First-principles data

Compound & Space group & System & Method & Remark & Result & observed \\
\hline
hexagonal close-packed lithium & - & +3.6% shear strain between [11-20] and [1-100] & RPBE & - & lowest zone-centre optic mode frequency (negative when imaginary) 116.3 cm^-1 & - \\
Na2GdSi4 & Ima2 & - & PBE+U & - & net spin moment 1.07 μB/atom & - \\
GeSi6 & R3m, rhombohedral & - & GFN1-xTB (tight binding) & - & volume 22.3 A^3/atom & - \\
Co4Ba2Ge5 & Cmcm, orthorhombic & - & PBE & - & a 10.92 angstrom; unit-cell parameter b 6.591 angstrom; unit-cell edge length c 11.24 angstrom & - \\
zinc silicon nitride (ZnSiN2) & R3m, rhombohedral & - & LDA & - & B_0 200 GPa & - \\
Ti2S2Te & I41md & - & PET-OMat-S (machine-learned potential) & without LO-TO splitting & highest phonon wavenumber at q = 0 (without LO–TO splitting) 370 cm^-1 & - \\
ordered W0.5Mo0.5Ru3 & P-6m2, hexagonal & -4.5% biaxial strain in the (11-20) plane & PBE & - & out-of-plane strain normal to (11-20) 4.693 % & - \\
Hf2SiO & R-3m & - & PBEsol & doubtful & average DOS within approximately ±0.2 eV of the Fermi level 0.237 states/eV per atom & - \\
ordered Ga1.5In0.5O3 & Cm, monoclinic & at 5 GPa & HSE06@PBE & - & calculated lowest direct bandgap 3.597 eV & Ga1.5In0.5O3 (alloy, monoclinic beta-Ga2O3 type (dominant), C2/m): band gap 4.55 eV (film) \\
RbPb2AsBr2 & P-6m2 & - & rev-vdW-DF2 & - & B_0 28 GPa & - \\
ordered PbSe0.5Te0.5 & R3m, rhombohedral & - & PBEsol & - & E_f -0.23 eV atom⁻¹ & - \\
layered α-lithium aluminate & - & -0.5% uniaxial strain along [0001] & rigid-ion Morse (force field) & without LO-TO splitting & highest phonon wavenumber at q = 0 (without LO–TO splitting) 852 cm^-1 & - \\
Ti3Mo2Cu5 & P3m1 & at 15 GPa & PBEsol & - & average DOS within approximately ±0.2 eV of the Fermi level 0.862 states/eV per atom & - \\
Sn2Cu3Ni3 & R3m, rhombohedral & at 6 GPa & r2SCAN & - & relative volume variation -3.475 % & - \\
Ge3C5 & P-43m, cubic & - & GFN1-xTB (tight binding) & - & average electron effective mass 0.77 m_e & - \\
TaScSbP & P-6m2, hexagonal & - & LAK & - & calculated energy gap 0.00 eV & - \\
SnZr2SiO8 & Pmmm, orthorhombic & - & rigid-ion Morse (force field) & - & volume 11.5 A^3/atom & - \\
Ba2YTaO6 & P4/mmm & -1% uniaxial strain along [110] & PBEsol & - & avg. transverse strain ε_T 0.197 % & - \\
GaInNSb & R3m, rhombohedral & - & MACE-MPA-0 (machine-learned potential) & - & B_0 55 GPa & - \\
Ni4Fe3Mn & P2/m, monoclinic & +1.5% biaxial strain in the (001) plane & PBEsol & - & a 4.382 angstrom; unit-cell parameter b 2.499 angstrom; unit-cell edge length c 8.165 angstrom; density 8.619 g/cc; mean nearest-neighbor separation 2.468 angstrom; shortest bond length from Mn to its first coordination sphere 2.487 angstrom & - \\
FeCoNi6 & P4/mmm & - & MACE-MPA-0 (machine-learned potential) & - & volume 11.1 A^3/atom & - \\
alpha-chromia & - & +0.5% biaxial strain in the (0001) plane & rigid-ion Morse (force field) & - & strain energy per atom 0.618 meV atom⁻¹; avg. in-plane stress (+ = tension) 2.011 GPa & - \\
ordered Zr0.5Hf0.5O2 & P-4m2, tetragonal & at 12 GPa & HSE06@PBE & - & calculated lowest direct bandgap 6.421 eV & - \\
Ta2ScCs2O8 & P4/mmm, tetragonal & - & SevenNet-0 (machine-learned potential) & - & volume 17.6 A^3/atom & - \\
HfAuGe & I4/mmm & on the lattice of HfCuGe & vdW-DF2 & - & average DOS within approximately ±0.2 eV of the Fermi level 0.252 states/eV per atom & - \\
Mg2Na2CS & Pmm2, orthorhombic & - & PET-OMAD-S (machine-learned potential) & without LO-TO splitting & highest phonon wavenumber at q = 0 (without LO–TO splitting) 620 cm^-1 & - \\
ordered InSe0.5S0.5 & - & isolated sheet & HSE06@PBE & - & calculated lowest direct bandgap 2.549 eV & - \\
MgZn2O3 & Cm & - & LDA & - & reciprocal of the direction-averaged inverse hole effective mass 0.763 m_e & - \\
orthorhombic SnAg3 & - & +1.2% biaxial strain in the (001) plane & PBEsol & doubtful: the k-mesh, or the interpolation on it, may be too coarse & average DOS within approximately ±0.2 eV of the Fermi level 0.243 states/eV per atom & - \\
Mg5CdTe6 & C2, monoclinic & +2% uniaxial strain along [010], other dimensions held & HSE06@PBE & - & calculated lowest direct bandgap 1.779 eV & - \\
bcc beryllium & - & - & AM05 & - & calculated energy gap 0.00 eV & Be (α): band gap 0 eV (a metal, no gap) \\
CrHf4CN4 & R3m, rhombohedral & - & SevenNet-l3i5 (machine-learned potential) & - & volume 11.4 A^3/atom & - \\